Simulation summary

PBE run on monoclinic Ga3AlO6 (space group Cm) finished: V/N = 10.9 Å3/atom
PET-OMat-S (machine-learned potential) run on Al2NP (space group R3m), -0.8% uniaxial strain along [1-100] finished: V/N = 15.1 Å3/atom
r²SCAN+rVV10 run on orthorhombic RbKAl2Br8 (space group Cmmm) finished: V/N = 31.8 Å3/atom
r2SCAN run on orthorhombic Ta2S5 (space group Cmmm) finished: V/N = 24.6 Å3/atom
MACE-MPA-0 (machine-learned potential) run on tetragonal MnNiCo6 (space group P4/mmm) finished: V/N = 11.1 Å3/atom
EAM (force field) run on fcc platinum finished: V/N = 15.7 Å3/atom; vs expt.: volume 15.09 Å³/atom (diffraction)
PBEsol run on Na2O (space group Pn-3m), at 2 GPa finished: V/N = 19.7 Å3/atom; vs expt.: Na2O (Fm-3m) at ambient pressure: volume 14.25 Å³/atom (diffraction)
PBE run on cubic LaRu4P12 (space group Im-3), biaxial ε_∥ = -1.5%, (001) plane finished: V/N = 15.4 Å3/atom